Calculated properties

Task: estimate the PBEsol result for a (110)-oriented film of intermetallic Mn2PdNi (slab thickness of about 8 Å, indexed in the ordered cell, Mn atoms nearest the surface replaced with V).
Answer: electron work function 4.56 eV

Q: What does AM05 give for Ni3SnPbS2 (R-3m)?
A: The average volume per atom is 16.5 Å³ per atom.

Q: What does HSE06@PBE give for a 2D form of ordered InSe0.5S0.5 (R3m, no. 160) (4-layer-thick film) (remark: doubtful)?
A: The ionization potential is 6.29 eV.

Task: estimate the revPBE result for the (10-10) facet of ordered AlIn0.5Ga0.5O3 (P-3m1, no. 164) (film thickness 8.2 Å).
Answer: ionization potential 5.80 eV

Q: What does PET-OMat-S (machine-learned potential) give for the (010) facet of ordered NiGe0.5Si0.5 (Pmc21, no. 26) (film thickness 11.2 Å)?
A: The surface energy is 1.80 J/m^2.

Task: estimate the PBEsol result for a 2D form of InSb3Se3S3 (remark: doubtful).
Answer: CBM depth below vacuum 4.59 eV

Q: What does rev-vdW-DF2 give for a 2D form of VOCl (Pmmn, no. 59) (2-layer-thick film)?
A: The DOS near EF (about ±0.2 eV) is 0.785 states/eV per atom, the spin polarization near the Fermi level is 100 % and the largest single-site spin moment (m_max) is 1.872 Bohr magnetons.

Task: estimate the SevenNet-0 (machine-learned potential) result for the (110) facet of Ti2N2O (Cmc21, no. 36) (film thickness 15.4 Å).
Answer: surface energy 0.91 J/m^2

Task: estimate the PBEsol result for I substituting for S (site 3 of 5) in Cd8S5Se3 (P3m1) (1 in 15).
Answer: substitutional energy 0.93 eV

Q: What does r2SCAN give for the (11-20) facet of BaS (barium sulfide) (P63/mmc, no. 194) (film thickness 4.4 Å)?
A: The ionization potential is 4.85 eV.
As measured, BaS (cubic, Fm-3m) has an ionisation energy of 4.9 eV (298 K, photoelectric threshold).

Q: What does PBE give for a 2D form of MoSeTe (P-3m1, no. 164) (3-layer-thick film)?
A: The computed VBM–CBM gap is 0.52 eV.

Task: estimate the r2SCAN+D3(BJ)-ATM result for the (010) facet of intermetallic TiMoAl6 (C2/m, no. 12) (film thickness 7.6 Å).
Answer: DOS near EF (about ±0.2 eV) 0.587 states/eV per atom

Task: estimate the r2SCAN result for intermetallic NbW6 (Fmmm, no. 69) (remark: doubtful: the average over energy may be far from the value at the Fermi level itself, and can even change the other way).
Answer: DOS near EF (about ±0.4 eV) 0.416 states/eV per atom

Task: estimate the r2SCAN+rVV10 result for a (100)-oriented film of intermetallic BaIn4 (around 7 Å in thickness).
Answer: electron work function 3.94 eV

Task: estimate the HSE06@PBE result for a 2D form of BiSbTe3 (P2/m, no. 10) (1L).
Answer: computed smallest direct gap 1.401 eV

Task: estimate the RPBE result for the (110) surface of Zr2CN (P4/mmm) (9.3 Å film).
Answer: DOS near EF (about ±0.2 eV) 0.205 states/eV per atom

Task: estimate the PBEsol result for intermetallic Zr2NiZnAl2 (C2/m, no. 12).
Answer: DOS near EF (about ±0.2 eV) 0.735 states/eV per atom

Task: estimate the PBEsol result for the (010) facet of ordered Hf0.5Ti0.5O2 (P21212, no. 18) (film thickness 7.6 Å).
Answer: ionization potential 6.52 eV

Task: estimate the optB86b-vdW result for ZnGePAs (R3m, no. 160).
Answer: DOS near EF (about ±0.2 eV) 0.234 states/eV per atom and mean Fermi velocity ⟨vF⟩ 4.252 10⁵ m/s

Task: estimate the PBEsol result for the (110) facet of CdTe (cadmium telluride) (film thickness 11.4 Å).
Answer: CBM depth below vacuum 3.86 eV
Experimentally, CdTe (F-43m) has an electron affinity of 4.28 eV.

Q: What does optB88-vdW give for Pt?
A: The DOS near EF (about ±0.4 eV) is 1.566 states/eV per atom, the G_Hill is 53.71 GPa, the Hill-averaged Young's modulus is 150.2 GPa, the c11 is 300.2 GPa, the c12 is 217.2 GPa and the c44 is 63.79 GPa.
Experimentally, it has a shear modulus of 60.8 GPa (293 K), a Young's modulus of 168 GPa (isotropic), a C11 of 346.7 GPa (single crystal, 300 K), a C12 of 250.7 GPa (fcc, 298 K) and a C44 of 77 GPa (fcc).

Task: estimate the PBE result for ordered InBr0.25Cl0.25I0.5 (Cm, no. 8).
Answer: average electron effective mass 0.19 mₑ

Task: estimate the PET-MAD-S 1.6+D3(BJ) (machine-learned potential) result for ordered SiSe0.5S1.5 (Cm, no. 8).
Answer: K0 16 GPa

Q: What does PBE give for the (110) facet of VWSi4 (vanadium tungsten silicide) (C2/m, no. 12) (film thickness 11.9 Å)?
A: The electron work function is 4.94 eV.